DFT results

LaYP2 [P4/mmm] was studied in PBEsol, where its density of states within about 0.4 eV of the Fermi level equals 0.166 states/eV per atom, its shear modulus (Hill average) equals 52.84 GPa, its Young's modulus (Hill average) equals 130.7 GPa, its highest zone-centre vibration of the computed cell equals 278.1 cm⁻¹, its energy of mixing from LaP and YP in the Fm-3m structure equals 47.56 meV/atom and its Poisson's ratio (Hill average) equals 0.237.
Within rVV10, orthorhombic sulphur (S) [Cmcm] (at a pressure of 4 GPa) is found to have a volume of 21.0 Å³/atom. When S (Fddd) at ambient pressure is measured, the volume is 25.78 Å³/atom (diffraction).
Within r²SCAN, trigonal CuNb₂CS₂ [P3m1] (-1.5% biaxial (11-20) strain at constant perpendicular cell length) is found to have a mean distance to the nearest neighbour of 2.197 Å, a shortest distance from Cu to its first shell of neighbours of 2.144 Å and a longest distance from Cu to its first shell of neighbours of 2.269 Å.
Within HSE06, tetragonal titanium molybdenum germanide TiMoGe [I4/mmm] (remark: doubtful: it includes the strain energy of another functional's geometry) is found to have an energy of formation of -0.46 eV/atom.
Within PBEsol, Cs2MoCl4Br2 [I4/mmm] is found to have a transverse speed of sound in a polycrystal of 1.205 km/s and an elastic Debye temperature of 127.8 K.
cubic tantalum monocarbide was studied in AM05, where its volume equals 10.9 Å³/atom. When it is measured, the volume is 11.04 Å³/atom (diffraction).
orthorhombic tantalum platinum silicide TaPtSi [Pnma] was studied in r²SCAN (remark: without LO-TO splitting), where its top optical phonon equals 430 cm-1.
tetragonal ordered Zr₀.₅Ti₁.₅Ge [I4mm] was studied in vdW-DF3-opt2, where its volume equals 16.9 Å³/atom.
Within EAM (force field), monoclinic ordered Zr₀.₇₅Ti₀.₂₅AuAl [C2/m] (remark: doubtful: it relaxed to a cell whose proportions differ from the given one's by over 8%) is found to have a bulk modulus of 107 GPa.
rhombohedral zirconium niobium carbide ZrNb₃C₃ [R3m] was studied in r²SCAN, where its calculated band gap equals 0.00 eV.
orthorhombic intermetallic ReRh₂ [Cmcm] was studied in PBEsol, where its lowest optical phonon at the zone centre (negative if imaginary) equals 104.3 cm⁻¹.
hexagonal tantalum hafnium boride Ta₂HfB₆ [P6/mmm] was studied in SevenNet-0 (machine-learned potential), where its volume equals 9.5 Å³/atom.